Simulation summary

Within revPBE+D3, half-Heusler HfPtSn is found to have a calculated minimum vertical gap between the valence and conduction bands of 1.91 eV.

Within r2SCANh, In2 Li2 Se6 Si1 (Cc) (on the r2SCAN+rVV10 structure) is found to have a calculated minimum vertical gap between the valence and conduction bands of 2.53 eV. Measurements on it find a band gap of 2.54 eV (powder).

Within PBE0, wolframite-type FeWO4 (on the r2SCAN+U structure) is found to have a calculated minimum vertical gap between the valence and conduction bands of 3.08 eV.

Within HSEsol, pyrite-type MnSe2 (Pa-3) is found to have a calculated minimum vertical gap between the valence and conduction bands of 1.84 eV.

Within r2SCANh, orthorhombic BaI2 is found to have a calculated minimum vertical gap between the valence and conduction bands of 4.41 eV.

Within r2SCAN meta-GGA, hexagonal InGaO3 (P63/mmc) is found to have a calculated minimum vertical gap between the valence and conduction bands of 2.45 eV. Experimentally, InGaO3 (β-Ga2O3 type, C2/m) has a band gap of 3.3 eV (approximate).

Within B3LYP, F1 O5 Pb1 Se1 V1 (Pbca) is found to have a calculated minimum vertical gap between the valence and conduction bands of 4.61 eV.

Br1 S1 Sb1 (Pnma) was studied in HSE06, corrected for spin-orbit coupling, where its calculated minimum vertical gap between the valence and conduction bands equals 2.33 eV. In experiments on it, the band gap is 2.2 eV (single crystal, photoconductivity spectrum).

Within LAK, Be4Si2O7(OH)2 (Cmc21) is found to have a calculated minimum vertical gap between the valence and conduction bands of 6.73 eV.

Within an optimally tuned hybrid with spin-orbit coupling, S4 Tl3 V1 (I-43m) (on the r2SCAN+rVV10 structure) is found to have a calculated minimum vertical gap between the valence and conduction bands of 2.76 eV. When it is measured, the band gap is 1.76 eV (cubic, photoconductivity).

Within r2SCAN0, chalcopyrite CuAlS2 is found to have a calculated minimum vertical gap between the valence and conduction bands of 4.12 eV. Measurements on CuAlS2 (I-42d) find a band gap of 3.45 eV.

Within r2SCAN0, Be1 F4 Li2 (R-3) is found to have a calculated minimum vertical gap between the valence and conduction bands of 11.34 eV.

Within HSE06 with spin-orbit coupling, monoclinic TlGaSe2 (C2/c) (on the HSE06 structure) is found to have a calculated minimum vertical gap between the valence and conduction bands of 1.99 eV.

Within GGA-PBEsol, tausonite (SrTiO3) is found to have a calculated minimum vertical gap between the valence and conduction bands of 2.19 eV. In experiments on it, the smallest direct gap is 3.75 eV (cubic perovskite, Γ-Γ).

Ca1 O1 S1 Zn1 (P63mc) (on the r2SCAN structure) was studied in G0W0@r2SCAN, plus r2SCAN's shift by spin-orbit coupling, where its calculated minimum vertical gap between the valence and conduction bands equals 4.54 eV. In experiments on Ca1 O1 S1 Zn1 (P63mc), the band gap is 3.7 eV (hexagonal).

Within r2SCANh, orthorhombic LiInS2 (on the r2SCAN structure) is found to have a calculated minimum vertical gap between the valence and conduction bands of 3.36 eV. Experiment gives it a band gap of 3.57 eV (298 K).

Within G0W0@r2SCAN, Na3WO4Cl (P4/nmm) (on the r2SCAN structure) is found to have a calculated minimum vertical gap between the valence and conduction bands of 7.73 eV.

rock-salt CsH (Fm-3m) was studied in r2SCANh, where its calculated minimum vertical gap between the valence and conduction bands equals 3.26 eV. In experiments on it, the band gap is 4.4 eV (at zero pressure).

Within HSE06 hybrid DFT, As1 Br1 Hg3 S4 (P63mc) is found to have a calculated minimum vertical gap between the valence and conduction bands of 2.71 eV.

Al1 I3 (P21/c) was studied in r2SCAN0, where its calculated minimum vertical gap between the valence and conduction bands equals 5.25 eV.

Magnéli phase V4O7 was studied in r2SCAN+U, where its calculated minimum vertical gap between the valence and conduction bands equals 0.40 eV. In the lab, it shows a band gap of 0.15 eV.

Within PBE0, B2 CsBr is found to have a calculated minimum vertical gap between the valence and conduction bands of 6.23 eV. Measurements on it find a band gap of 7.3 eV (CsCl type, mostly low-temperature values).

C6 Cr23 (Fm-3m) was studied in B3LYP, where its calculated minimum vertical gap between the valence and conduction bands equals 0.18 eV.

B3 Ca5 F1 O9 (Cm) (on the r2SCAN structure) was studied in HSE06 hybrid DFT, where its calculated minimum vertical gap between the valence and conduction bands equals 6.04 eV.